Calculated properties

r²SCAN+rVV10 run on Bi1 O1 Rb3 [#8] finished: volume = 35.4 Å³/atom
r²SCAN+rVV10 run on La2CuInSe5 [Cmc21] finished: volume = 24.0 Å³/atom [lab value: La2CuInSe5 (Pnma): volume = 24.26 Å³/atom (295 K, diffraction)]
r²SCAN run on Ir2MnSi [I4/mmm] finished: theoretical band gap = 0.00 eV
r²SCAN run on Mg2Ni2Al [I4/mmm] finished: incompressibility = 83 GPa
r²SCAN run on Cu1 Mn1 S2 [#122], (100)-oriented surface finished: electron work function = 5.95 eV
r²SCAN+rVV10 run on Ba2 Ca1 Ga12 La5 [#166] finished: crystal density = 5.55 g/cm^3, decomposition energy (negative if stable) = 27 meV/atom, cohesive energy of the solid = 3.91 eV/atom, total density of states (TDOS) at EF = 0.59 per eV per atom
r²SCAN run on Ag1 In2 Zr5 [#65], neutral Zr vacancy (V_Zr), under zirconium-rich conditions finished: E_f = 1.65 eV
r²SCAN+rVV10 run on Br1 F2 N3 Th3 [#166] finished: volume = 18.4 Å³/atom
PBEsol run on Ta24Os5Ir3 [Im-3], (321) surface finished: specific surface energy = 3.26 J/m^2
r²SCAN run on Hf3 Lu2 Si4 [#62] finished: average formation energy E_f for a vacancy set = 2.26 eV
DD-r²SCANH with spin-orbit coupling run on Ba1 O6 Pa2 [#162] finished: bandgap difference (lowest direct − fundamental, DD-r2SCANH) = 0.22 eV
r²SCAN+rVV10 run on Cs2Hf4Ti3C14Te6Se6 [P3] finished: net magnetic moment μ = 0.00 μ_B/atom
DD-RSH-CAM with spin-orbit coupling run on BeGaAl2GeN5 [C2221] finished: theoretical Eg^dir − Eg (DD-RSH-CAM) = 0.00 eV
vdW-DF-cx run on Bi2 S3 Se1 [#36] finished: volume = 24.9 Å³/atom
r²SCAN run on Ac5 Si3 [#140] finished: volume = 32.4 Å³/atom
r²SCAN run on Ag1 La6 Sb5 [#63], (010)-oriented surface finished: specific surface energy = 0.54 J/m^2
r²SCAN+rVV10 run on Cs1 Se3 Ta1 [#186] finished: theoretical band gap = 0.11 eV
r²SCAN run on ScNiPd4Pt8 [P-1] finished: incompressibility = 216 GPa
r²SCAN run on orthorhombic Al2Mo3O12, neutral O vacancy (V_O), under oxygen-rich conditions finished: E_f = 5.22 eV
HSE06 run on N4 W1 Y2 [#62] finished: theoretical smallest valence-to-conduction band separation at the same k-point = 3.40 eV, theoretical Eg^SOC = 3.19 eV, crystal density = 6.47 g/cm^3, decomposition energy (negative if stable) = -70 meV/atom
r²SCAN run on Ca1 Cu5 O12 V2 [#3] (remark: the magnetic order is undecided) finished: net magnetic moment μ = 0.00 μ_B/atom
r²SCAN run on CoCuZnGa [F-43m] finished: volume = 12.4 Å³/atom
PBEsol run on Pt12 Th1 [#139], (110)-oriented surface finished: electron work function = 5.80 eV
r²SCAN+rVV10 run on Bi3 Cs1 Pb1 Ti3 [#166] finished: shear modulus G = 18 GPa, modulus of elasticity = 46 GPa
G0W0@r²SCAN (with r²SCAN's spin-orbit coupling added) run on zircon-type LuVO4 finished: theoretical Eg,dir − Eg (G0W0+SOC) = 0.03 eV
r²SCAN+rVV10 run on Cl5 Hf4 Rb1 [#13] finished: weighted surface energy of the Wulff shape = 0.28 J/m^2, relative area of the most exposed facet family in the Wulff construction = 80 %, flatness of the Wulff polyhedron = 7.18, elongation of the crystal's equilibrium form = 1.05, sphericity of the Wulff shape = 0.51, formation energy at a particle size of 5 nm = -1.539 eV/atom
r²SCAN run on RuIr2B2 [P63/mmc], (0001) surface, slab: large finished: H2O adsorption energy using the regularized-restored SCAN (r²SCAN) functional = -0.79 eV, NH3 adsorption energy using the regularized-restored SCAN (r²SCAN) functional = -1.44 eV
r²SCAN run on Cu2MgGeSe4 [I-4] finished: surface energy γ of the (001) face with its energetically favored termination = 0.51 J/m^2, Φ_(001) (most stable termination) = 5.67 eV
r²SCAN+rVV10 run on Al1 Cu1 Mg2 Te4 [#82] finished: incompressibility = 47 GPa
r²SCAN run on C1 Sc1 Zr1 [#74] finished: crystal density = 4.71 g/cm^3, decomposition energy (negative if stable) = 50 meV/atom, cohesive energy of the solid = 6.42 eV/atom, total density of states (TDOS) at EF = 0.66 per eV per atom
r²SCAN+rVV10 run on Sr3Ca4Cd4Sb4Te5 [R-3m] finished: crystal density = 5.23 g/cm^3, decomposition energy (negative if stable) = 11 meV/atom, cohesive energy of the solid = 3.45 eV/atom
r²SCAN+rVV10 run on Mg3TeSe2 [Cmcm] finished: incompressibility = 60 GPa